[r²SCAN] orthorhombic Co₂Be (space group Pnma), (012) surface plane: surface energy = 2.43 J/m²
[r²SCAN] orthorhombic MnGaB (space group Cmcm): volume = 10.9 Å³ per atom
[r2SCAN+U+rVV10] monoclinic Zn₂FeTa₂O₈ (space group C2/c): energy of formation = -2.48 eV per atom
[r²SCAN] rhombohedral ZnWN₂ (space group R3m): energy of formation = -0.43 eV per atom
[r²SCAN] triclinic Y₂CoTi₂N₅ (space group P1̄): energy of formation = -1.55 eV per atom
[r²SCAN] ReMnGe2 (space group P21): energy of formation = -0.02 eV per atom
[r2SCAN+rVV10] Fe2HfSe4 (space group C2/m): energy of formation = -0.61 eV per atom
[r²SCAN] rhombohedral Ti₂V₃S₆ (space group R3̄): net moment = 0.00 μB per atom
[r2SCAN+rVV10] monoclinic Mg₂Sc₂Te₅ (space group Cm): theoretical least direct gap = 0.78 eV
[SCAN] monoclinic magnesium metasilicate (space group P2₁): energy of formation = -2.97 eV per atom [lab value: MgSiO3 (Pbca): formation enthalpy = -3.204 eV/atom (298.15 K, critical evaluation of calorimetric and phase-equilibrium data)]
[r²SCAN] monoclinic Li₃In₂Se₄F (space group Cm): theoretical least direct gap = 1.85 eV
[r2SCAN+rVV10] NbAsS5 (space group C2/c): net moment = 0.00 μB per atom